formula, symmetry, case, theory, remark, calculated energy gap [eV], experimental value
NbHf4N5, I4/mmm, -, LAK, -, 0.00, -
ordered Ge0.5Si2.5N4, F-43m, -, HSE06@PBE, -, 4.82, -
Fe2AsCl, -, "two-dimensional (2D) nanosheet, +1.6% uniaxial strain along a shortest lattice vector", DFT (PBEsol), -, 0.00, -
ordered CdSe0.5Te0.5, P3m1, -1.6% biaxial strain in the (0001) plane, DFT-LDA, -, 0.00, -
H2ZrTeO6, R-3, at 4 GPa, DFT (PBE), -, 2.62, -
demicheleite-(Br) (BiSBr), Pnma, -4.5% biaxial strain in the (100) plane, LDA (VWN), -, 1.62, unstrained BiSBr (Pnma): band gap 1.95 eV (experimental value quoted from Springer Materials)
rock-salt PbSe, Fm-3m, +1.6% biaxial strain in the (001) plane, GW (G₀W₀@PBE), -, 0.84, "unstrained PbSe (Fm-3m): band gap 0.26 eV (295 K, optical absorption edge)"
polar orthorhombic zirconia, -, -, DFT (PBEsol), doubtful, 3.87, ZrO2 (P21/c): band gap 5.5 eV